DFT results

antimony(III) oxide (Sb$_{2}$O$_{3}$) in Fd-3m, No. 227
functional: rev-vdW-DF2
direction-averaged hole mass m$_{h}$ (harmonic mean): 2.237 m_e

Sn3Si in P-4m2, -1.5% biaxial strain in the (100) plane
functional: PBE+SOC
cell volume per atom: 31.9 Å³ per atom

Zn5S3SeTe in R3m, -1.2% biaxial strain in the (0001) plane
functional: DFT-LDA
cell volume per atom: 20.6 Å³ per atom

alpha-quartz silicon dioxide in P3$_{1}$21, No. 152, +1.2% biaxial strain in the (0001) plane
functional: PET-OMat-S (machine-learned potential)
strain energy per atom: 1.033 meV per atom
average in-plane normal stress (+ tensile, − compressive): 1.040 GPa

ErNi4Ag in F-43m
functional: PET-OMat-S (machine-learned potential)
cell volume per atom: 13.9 Å³ per atom

Cu2InGaO4 in P-3m1, -1% biaxial strain in the (10-10) plane
functional: GGA-PBE
remark: doubtful
direction-averaged hole mass m$_{h}$ (harmonic mean): 2.984 m_e

anatase titania in I4$_{1}$/amd, No. 141
functional: PET-OMat-S (machine-learned potential)
remark: without LO-TO splitting
highest Γ-point phonon frequency: 605 1/cm
measured: highest zone-centre phonon 639 cm⁻¹ (anatase, powder, Raman)

Cd2ZnSeTe2 in Imm2, +3% biaxial strain in the (100) plane, other dimensions held
functional: GGA-PBE
remark: doubtful: the gap is so narrow that the bands may be inverted
conduction-band effective mass: 0.04 m_e

hexagonal cadmium telluride
functional: DFT-LDA
cell volume per atom: 33.6 Å³ per atom
measured: CdTe (F-43m): volume 34.01 Å³/atom (diffraction)

KBiV$_{2}$O$_{6}$ in P4mm, No. 99
functional: PBE+U
unit-cell edge length a: 5.414 Å
unit cell dimension c: 4.927 Å

CdBr2, sheet
functional: HSE
theoretical VBM–CBM gap: 4.64 eV

tetrataenite (FeNi), -1% biaxial strain in the (001) plane
functional: GGA-PBEsol
net magnetic moment μ: 1.55 μB per atom
measured: unstrained Fe0.5Ni0.5 (alloy, Fm-3m): saturation moment per atom 1.56 μB (single crystal, 300 K, disordered, volume magnetization)

YAgOSe in R3m, No. 160, at 4 GPa
functional: GGA-PBEsol
unit-cell edge length a: 3.781 Å
unit cell dimension c: 16.70 Å
ρ: 7.029 g/cm3
mean distance to the closest neighbouring atom: 2.421 Å
minimum first-shell coordination distance d$_{min}$ of Y: 2.260 Å
d$_{max}$ from Y to its first coordination shell: 2.260 Å

YScIn$_{4}$N$_{6}$ in Cm, No. 8
functional: GGA-PBEsol
remark: doubtful
direction-averaged hole mass m$_{h}$ (harmonic mean): 3.380 m_e

Na2HCl in R-3m
functional: PBEsol+D3(BJ)
elastic stiffness c13: 16.06 GPa
elastic stiffness c33: 50.31 GPa
elastic stiffness c44: 20.31 GPa
ν (Hill average): 0.241
longitudinal sound speed in the polycrystalline material: 4.960 km s⁻¹
transverse acoustic velocity v$_{T}$ in polycrystalline form: 2.898 km s⁻¹

cerium hexaboride (CeB$_{6}$) in Pm-3m, No. 221, +1% uniaxial strain along [111], other dimensions held
functional: GGA-PBE
net magnetic moment μ: 0.12 μB per atom